First-principles data

Ga₁₂O₁₇S in No. 8
functional: the study of doping limits (r2SCAN, against HSE06's band edges)
p-type doping limit above the valence-band top: 1.35 eV
n-type doping limit below the conduction-band bottom: -0.57 eV

defect chalcopyrite CoGa₂S₄
functional: r2SCAN
formation energy: -0.74 eV per atom

LaFe₄Au₃O₁₂ in No. 204
functional: r2SCAN+U
volume: 11.1 Å³ per atom

La₁₂Ru₃₆Si₂₃C in No. 187
functional: r2SCAN
density: 8.33 g/cm³
energy above competing phases: 108 meV/atom
cohesive energy: 6.06 eV/atom
states at Fermi level: 0.36 per eV per atom

La5Nb2O12 in C2/m
functional: r2SCAN
bulk modulus: 141 GPa

Y₂HfO₄F₂ in No. 164
functional: r2SCAN+rVV10
shear modulus: 81 GPa
Young's modulus: 210 GPa

alpha-quartz SiO₂
functional: r2SCAN
electronic permittivity by r2SCAN: 2.38
experimental value: electronic permittivity 2.4 (α-quartz)

In₈Ga₃AlAs₁₂ in No. 82
functional: HSEsol
computed band gap with spin-orbit coupling: 0.68 eV
density: 5.52 g/cm³
energy above competing phases: 9 meV/atom

Nb₂PdSe₆ in No. 14
functional: r2SCAN+rVV10
density: 6.16 g/cm³
energy above competing phases: 14 meV/atom
cohesive energy: 4.60 eV/atom
states at Fermi level: 0.17 per eV per atom

W₅N₆(0001) surface in No. 193
functional: r2SCAN+rVV10
surface energy: 2.93 J/m²

La₅Au₂Bi₃Sb₂ in No. 139
functional: r2SCAN+D4
bulk modulus: 57 GPa

NaCa₂Mg₈Rh₄(112) surface in No. 139
functional: r2SCAN
surface energy: 0.95 J/m²

ordered WTe₀.₂₅S₁.₇₅(101̄7) surface in No. 160
functional: r2SCAN+D4
remark: may be polar
surface energy: 0.75 J/m²

V₃₀SnC₃₀H in No. 148
functional: a learned potential, on a structure that the potential relaxed and DFT didn't
volume by a learned potential, on a structure that it relaxed and DFT didn't: 9.00 Å³ per atom
formation energy by a learned potential, on a structure that it relaxed and DFT didn't: -0.383 eV per atom
energy above rivals by a learned potential, on a structure that it relaxed and DFT didn't: 135 meV per atom

TlBiS₂ in No. 166
functional: HSEsol
volume: 26.2 Å³ per atom
experimental value: volume 26.59 Å³/atom (295 K, diffraction)

GdAgMg8Hg22Te32 in Cm
functional: r2SCAN+rVV10
volume: 34.5 Å³ per atom